Computed values

Q: What does r2SCAN+rVV10 give for triclinic RaGa2GeSe6 in P1, no. 1?
A: The E_form is -0.99 eV/atom.

Q: What does DFT-r2SCAN give for cubic Ca3Ru4Si4 in I-43m, no. 217?
A: The E_form is -0.71 eV/atom.

Q: What does DFT-r2SCAN give for cubic SrZrO3 in Pm-3m?
A: The E_form is -3.54 eV/atom.
When SrZrO3 (orthorhombic perovskite, Pnma) is measured, the formation enthalpy is -1768 kJ/mol (powder, 298.15 K, emf third-law analysis combined with binary oxide data).

Task: estimate the DFT-r2SCAN result for hexagonal Sc4C2TeS in P-6m2, no. 187.
Answer: E_form -1.28 eV/atom

Task: estimate the DFT-r2SCAN result for K2Mo2O5(SeO3)2 in Pnma.
Answer: E_form -1.74 eV/atom

Q: What does r2SCAN+rVV10 give for Sr2GaBiAs in P21/m?
A: The E_form is -0.91 eV/atom.

Task: estimate the r2SCAN+rVV10 result for orthorhombic RbLi2Br3 in Immm, no. 71.
Answer: E_form -1.82 eV/atom

Q: What does DFT-r2SCAN give for CsAuH4 in C2/c?
A: The E_form is -0.18 eV/atom.

Task: estimate the DFT-r2SCAN result for monoclinic RbAcGeO4 in P21/m, no. 11.
Answer: E_form -2.55 eV/atom

Q: What does DFT-r2SCAN give for monoclinic ScHf4Al in C2/m, no. 12?
A: The E_form is -0.08 eV/atom.

Q: What does DFT-r2SCAN give for trigonal Ac3Ga6O14 in P321, no. 150?
A: The E_form is -2.57 eV/atom.

Task: estimate the r2SCAN+rVV10 result for rhombohedral K3Ho3ZrS8 in R-3m, no. 166.
Answer: E_form -2.13 eV/atom